According to Stillinger-Weber (force field), HgZnSe2 in P3m1 has a single-crystal elastic constant C44 of 18.42 GPa, a Poisson's ratio νH in the Hill approximation of 0.328, a longitudinal wave velocity of the polycrystalline aggregate of 3.597 km/s, a speed of sound (shear waves, polycrystal) of 1.821 km/s and a Debye temperature from elastic wave velocities of 207.0 K.

At the SevenNet-l3i5 (machine-learned potential) level, Zr2HfN3 in Immm shows a compression modulus of 251 GPa.

At the PBEsol level, HgMnSSe in P3m1, #156 (at 2 GPa) shows a largest atomic spin magnetic moment of 4.222 μ_B.

At the GFN1-xTB (tight binding) level, InP (indium monophosphide) shows a polycrystalline shear modulus in the Voigt-Reuss-Hill approximation of 26.03 GPa, an E_Hill of 69.25 GPa, a single-crystal elastic constant C11 of 91.42 GPa, a single-crystal elastic constant C12 of 56.28 GPa, a single-crystal elastic constant C44 of 33.88 GPa and a Poisson's ratio νH in the Hill approximation of 0.330. As measured, it has a shear modulus of 34 GPa, a Young's modulus of 93.8 GPa (zincblende, isotropic polycrystal average), a C11 of 101.1 GPa, a C12 of 57.6 GPa (single crystal, 298 K), a C44 of 46 GPa (cubic ZnS structure) and a Poisson's ratio of 0.292 (isotropic average of measured elastic constants).

According to optB88-vdW, Ir3Nb in Pm-3m, #221 (at 7.5 GPa) has a single-crystal elastic constant C44 of 261.9 GPa, a Poisson's ratio νH in the Hill approximation of 0.246, a longitudinal wave velocity of the polycrystalline aggregate of 5.826 km/s, a speed of sound (shear waves, polycrystal) of 3.381 km/s and a Debye temperature from elastic wave velocities of 454.7 K.

At the SCAN level, FeMg3O8Si2 in Pmc21, #26 (+2.25% uniaxial strain parallel to [010]) shows a largest atomic spin magnetic moment of 3.661 μ_B.

At the PBE level, CoNi2Ti in Amm2, #38 shows a net spin moment of 0.2 μ_B/atom.

According to PBEsol, AlC2SbTi4 in P-6m2, #187 has an atomic volume of 14 Å³ per atom.

At the PBE level, CRuZr in P-62m, #189 (ε_biax = +2.4% in the (11-20) plane) shows a calculated energy band gap of 0.0 eV.

According to LDA, PdSi in P213 has a formation energy per atom of -0.5 eV per atom. Measurements on PdSi (Pnma) find a formation enthalpy of -0.28 eV/atom.

According to HSE06@PBE, cubic barium zirconium oxide (ε_biax = -0.75% in the (001) plane) has a calculated direct gap Eg,dir of 5.243 eV. Experimentally, unstrained BaZrO3 (cubic perovskite, Pm-3m) has a smallest direct gap of 4.89 eV (UV-visible transmittance).

At the PBE level, MoN2W in P3m1, #156 (+2.4% uniaxial strain parallel to [11-20]) shows an atomic volume of 10 Å³ per atom.

At the PBEsol level, LiMnPO4 (lithium manganese(II) phosphate) in I-4, #82 (in the LiCoPO4 lattice) shows a net spin moment of 0.7 μ_B/atom.

At the PBEsol level, SiO2 in Fddd (+1% biaxial strain in the (001) plane, other dimensions held) (remark: without LO-TO splitting) shows a maximum zone-center phonon frequency (no LO-TO splitting) of 1211 cm-1. Experimentally, unstrained SiO2 (rutile (stishovite), P42/mnm) has a highest zone-centre phonon of 967 cm⁻¹ (Raman scattering).

At the HSE06@PBE level, a 2D sheet of GeSe (germanium(II) selenide) (+6% uniaxial strain along the shortest lattice vector, other dimensions fixed) shows an electron affinity χ of 3.6 eV.

According to LAK, In3O6Sc in R3, #146 (+1.6% biaxial strain in (0001), no Poisson relaxation) has a calculated direct gap Eg,dir of 2.718 eV.